First-principles data

With PBEsol, we obtain for ordered InTe0.5S0.5 (Pmn21) an average volume per atom of 27.1 Å³/atom. With PBE+D3(BJ), we obtain for a sheet of WS2 (P63/mmc) (3 layers) a valence band maximum below the vacuum level of 5.12 eV. Experiment gives WS2 (R3m) an ionisation energy of 5.74 eV (film, 1 layer). With PBEsol, we obtain for the (100) surface of Pb5S2Se2Te (I4mm) (8.6 Å film) a calculated smallest direct gap of 0.913 eV. With PBE, we obtain for the (100) surface of CoB (Pnma) (10.2 Å film) a WF of 4.36 eV. With LAK, we obtain for substitutional Pb on the Na site in Na2KBN2 (I4/mmm) (1 out of 10) (remark: doubtful: it includes the strain energy of another functional's geometry) a substitutional energy of 3.02 eV. With PBE, we obtain for the FeAgAs (001) surface (P4/nmm) (film 12.0 angstroms in thickness) (remark: doubtful) a WF of 3.56 eV. With HSE06@PBE, we obtain for the ordered Mg0.5Cd0.5S0.5Te0.5 (11-20) surface (P3m1) (film 8.6 angstroms in thickness) an E_vac − E_CBM of 3.65 eV. Calculations on SnPbSi2 (P3m1) with LDA yield a calculated energy band gap of 0.00 eV. Calculations on the CoFeCeP2 (100) surface (I-4m2) (film 7.5 angstroms in thickness) with PBE (remark: doubtful) yield a density of states N(E) averaged over approximately E_F ± 0.2 eV of 1.310 states/eV per atom. With HSE06, we obtain for the ordered In0.5Al0.5P0.5As0.5 (11-20) surface (R3m) (film 8.2 angstroms in thickness) a calculated energy band gap of 1.99 eV. With PBE, we obtain for Al3Ba3SiGe2 (R32) a heat of formation of -0.44 eV/atom. Calculations on a sheet of β-GaSe (P63/mmc) (4 monolayers) with PBE+rVV10L yield a valence band maximum below the vacuum level of 5.25 eV. Experimentally, GaSe (phase not stated) has an ionisation energy of 5.4 eV.